Simulation summary

ordered W₀.₅Mo₀.₅Si₂ (Cmmm) was studied in DFT-PBE (remark: doubtful), where its mean density of states in a window of roughly ±0.2 eV centred on EF equals 0.088 states/eV per atom. the (110) ordered Sn₀.₅Ge₀.₅O₂ surface (I4₁md) (9.2 Å thick layer) was studied in DFT (LDA) (remark: doubtful: it includes the strain energy of another functional's geometry), where its surface energy γ equals 1.36 J/m2. Within MACE-MPA-0+D3(BJ) (machine-learned potential), titanium orthosilicate (TiSiO₄) (Cmmm) is found to have a G_Hill of 158.1 GPa and an E_VRH of 395.1 GPa. the (112̄0) GeSi₅ surface (P3m1) (H-capped slab of thickness 3.9 Å) was studied in r2SCAN+rVV10, where its IP equals 5.20 eV. A (001) film of tungsten disilicide (WSi₂) (~8 Å thick, outermost Si replaced by Ge) was studied in DFT-PBEsol, where its electron work function equals 4.56 eV. Within DFT (LDA), TiNiSi-type MnCoSi is found to have a magnetic moment per atom of 1.02 μ_B/atom. In the lab, SnO2 (rutile, P42/mnm) shows an ionisation energy of 8.5 eV. Within PBE+rVV10L, the (100) alpha-PbO2-type tin dioxide surface (7.2 Å thick layer) is found to have an IP of 7.94 eV. The (11-20) surface of CdZn (P-6m2) (8.7 Å film) was studied in revPBE, where its electron work function equals 3.49 eV. The (001) face of rubidium fluoride (RbF) (Fm3̄m) (8.2 Å thick layer) was studied in DFT (LDA), where its surface energy γ equals 0.23 J/m2. Within DFT-PBEsol, the (010) BeCd₄Se₂Te₃ surface (Cm) (4.3 Å thick layer) is found to have a computed Eg of 2.14 eV. A Cd dopant on a Sn site in A15 niobium-tin (Pm3̄n) (1-in-8 replacement) was studied in DFT (LDA) (remark: doubtful), where its mean density of states in a window of roughly ±0.4 eV centred on EF equals 1.129 states/eV per atom. the (101̄0) MgAg surface (R3̄m) (4.3 Å thick layer) was studied in DFT (LDA), where its electron work function equals 3.97 eV.